formula; symmetry; system; experiment; functional; remark; result
Ni2Hf3Si3; Cmcm, #63; biaxially strained by +0.8% in the (010) plane; unstrained Ni2Hf3Si3 (Cmcm): volume = 15.35 Å³/atom (diffraction); DFT-r2SCAN; -; cell volume per atom 15.1 Å³ per atom
zinc-blende AlAs; F-43m, #216; -4.5% biaxial (110) strain at constant perpendicular cell length; unstrained AlAs (zincblende, F-43m): static permittivity = 10.1 (298 K); DFT-PBEsol; -; ε(0) 10.9
As4SeS; Pc, #7; pressurized to 2 GPa; -; DFT-r2SCAN; -; electronic density of states near the Fermi level (within about 0.4 eV) 0.298 states/eV per atom
AlCu2Ni; Cmmm, #65; +3% biaxial (010) strain at constant perpendicular cell length; -; DFT-PBE; -; "electronic density of states near the Fermi level (within about 0.2 eV) 0.551 states/eV per atom; ⟨vF⟩ 4.501 10⁵ m/s; elastic strain energy 18.02 meV/atom; ⟨σ∥⟩ (tension positive) 7.567 GPa"
LaCu2In; Fm-3m; -4.5% uniaxial strain along [111]; -; PET-OMat-S (machine-learned potential); -; "elastic strain energy 9.481 meV/atom; axial stress under uniaxial loading (tensile positive) -3.915 GPa"
Sn3GeO8; Pmm2, #25; -; -; DFT-PBEsol; doubtful: it includes the strain energy of another functional's geometry; enthalpy of formation -1.72 eV atom⁻¹
HfCrN2; P4/mmm, #123; -; -; DFT-PBE; -; "C12 145.6 GPa; C13 96.94 GPa; C33 538.4 GPa; C44 124.0 GPa; largest atomic spin magnetic moment 2.741 μ_B; Poisson's ratio (Voigt–Reuss–Hill average) 0.227"
MoVTi2N4; Cm, #8; biaxially strained by +1.2% in the (010) plane; -; GFN1-xTB (tight binding); -; "elastic strain energy 3.531 meV/atom; ⟨σ∥⟩ (tension positive) 4.094 GPa"
rock-salt AgBr; Fm-3m, #225; -; AgBr (phase not stated): smallest direct gap = 4.44 eV (4.2 K, exciton peak plus binding energy, optical absorption); DFT-r2SCAN; -; calculated direct band gap 3.206 eV
ZnSn2HgO4; P4/nmm, #129; -; -; MACE-MPA-0 (machine-learned potential); doubtful: it includes the strain energy of another functional's geometry; enthalpy of formation -1.06 eV atom⁻¹
Sr2HfSnO6; Fm-3m; -; -; DFT-r2SCAN; -; calculated VBM–CBM gap 4.87 eV
W2NiLi2O8; P-1, #2; biaxially strained by -1.5% in the (010) plane; unstrained W2NiLi2O8 (triclinic, P-1): ordered moment = 1.8 μB (for Ni, 1.5 K, neutron powder diffraction); SCAN; -; largest atomic spin magnetic moment 1.662 μ_B
GaCuO2; R3m, #160; biaxially strained by +1.5% in the (0001) plane; -; DFT-PBEsol; -; strain component in the direction normal to (0001) -1.661 %
KLiNb2O6; R3m; -1.6% biaxial strain in the (0001) plane; -; SCAN; doubtful; hole effective mass (harmonic mean over directions) 1.993 m_0
Al5P2As3; R3m, #160; -; -; DFT-PBEsol; doubtful; c-axis length 48.43 Å
AlTi3O6; R3, #146; -; -; DFT-PBE; doubtful: it includes the strain energy of another functional's geometry; enthalpy of formation -2.99 eV atom⁻¹